Compound, Space group, Theory, Result, experiment
triclinic Ba₇C₆CaN₂₀O₁₅Si₁₂Sr, P1, PBE0, calculated smallest direct gap 5.68 eV; bandgap calculated with spin–orbit coupling (SOC) 5.59 eV; crystal density 3.55 g/cm3; ΔE vs. competing phases 27 meV/atom, -
rhombohedral Bi₂F₄O, R3̄m, HSE06, calculated smallest direct gap 5.26 eV, -
MoO3, P2/c, HSE06, calculated smallest direct gap 3.15 eV, "MoO3 (orthorhombic alpha-MoO3, Pnma): smallest direct gap 3.2 eV (nanostructure, diffuse reflectance spectroscopy)"
rhombohedral Nb₃O₆Zr, R3̄, HSE06, calculated smallest direct gap 2.18 eV, -
hexagonal Ga₂GeIn₂N₂O₅, P6₃mc, HSE06, calculated smallest direct gap 2.54 eV; bandgap calculated with spin–orbit coupling (SOC) 2.53 eV, -
Na7Ge3Se7, P-1, HSE06, calculated smallest direct gap 1.85 eV; bandgap calculated with spin–orbit coupling (SOC) 1.81 eV, -
monoclinic NaS₄SbSr₂, Cm, HSE06, calculated smallest direct gap 1.98 eV, -
monoclinic NNbO₃Ti, P2₁, r²SCAN, calculated smallest direct gap 2.49 eV, -
Li2CuVSe2S2, Pmm2, HSE06, calculated smallest direct gap 2.43 eV, -
monoclinic FGaO₄Se, C2/c, HSE06, calculated smallest direct gap 5.06 eV; crystal density 4.26 g/cm3; ΔE vs. competing phases -1 meV/atom, -
rhombohedral S₃ScTi, R3̄, r²SCAN, calculated smallest direct gap 0.49 eV, -
hexagonal O₁₂Ra₄SnTi₂Zr, P6₃mc, HSE06, calculated smallest direct gap 4.27 eV; crystal density 8.08 g/cm3; ΔE vs. competing phases -7 meV/atom, -
trigonal CuScTe₂, P3m1, HSE06, calculated smallest direct gap 1.62 eV; crystal density 5.75 g/cm3; ΔE vs. competing phases 33 meV/atom, -
cubic AgBa₂P, Fm3̄m, HSE06, calculated smallest direct gap 0.93 eV; crystal density 5.47 g/cm3, -
Ca3YB8O15N, P63, HSE06, calculated smallest direct gap 5.64 eV; bandgap calculated with spin–orbit coupling (SOC) 5.59 eV, -
tetragonal CaPb₄Te₅, I4/mmm, HSE06, calculated smallest direct gap 1.44 eV, -